Simulation summary

1. Mg2Cu3S4Te (R3m, #160), -1.5% uniaxial strain parallel to [0001]: PET-OMat-S (machine-learned potential) energy relative to the unstrained cell 1.135 meV/atom, uniaxial stress, positive in tension -1.155 GPa
2. YNbO4 (F-43m, #216): PBEsol static permittivity 4.1
3. InGa3N4 (R3m): TPSS calculated band gap 0.50 eV; vs expt.: InGa3N4 (alloy, P63mc): band gap 2.55 eV (film, 105 nm, 295 K, optical transmission)
4. Ca2ScTaO6 (P4/mmm, #123): SOGGA volume 12.8 Å³/atom
5. Au6In (C2/m, #12): r2SCAN+SOC volume 17.8 Å³/atom
6. SrYScTe4 (P2/m, #10), +1.6% equibiaxial strain in (001): PBEsol energy relative to the unstrained cell 3.472 meV/atom, mean in-plane stress, positive in tension 0.989 GPa
7. Fe3Al2Ge (P-3m1): r²SCAN (remark: doubtful; without LO-TO splitting) top optical phonon 377 cm-1
8. Cs4Cd2SnSi (Amm2, #38): OFR2 energy of formation -0.16 eV/atom
9. BeS (P-3m1, #164): r2SCAN+D3(BJ) volume 15.6 Å³/atom
10. Rh5Ni (P4/mmm, #123), -2% uniaxial strain parallel to [001]: MACE-MPA-0 (machine-learned potential) volume 13.6 Å³/atom
11. ZnTlAlSe3Te (P1): PBEsol calculated smallest direct gap 0.378 eV
12. SbSe2S3F (P1, #1): rVV10 (remark: doubtful) mean electron mass 1.01 m_e
13. ordered Mg0.5Zn0.5Te (P-4m2, #115), -1.5% equibiaxial strain in (001): HSE06 calculated smallest direct gap 2.634 eV
14. Zr2TaNbO8F2 (P2, #3), +2.25% equibiaxial strain in (001): r2SCAN+D3(BJ)-ATM energy relative to the unstrained cell 12.96 meV/atom, mean in-plane stress, positive in tension 6.675 GPa
15. Sr2Ge4Sb3As (Cm, #8), lattice fixed to that of Sr2Sn4Sb3As: PET-OMAD-S (machine-learned potential) lowest optical phonon at the zone centre (negative if imaginary) 31.60 cm⁻¹
16. Sc4NbTe4 (C2/m, #12), lattice fixed to that of Sc4SbTe4: PBEsol lowest optical phonon at the zone centre (negative if imaginary) 40.28 cm⁻¹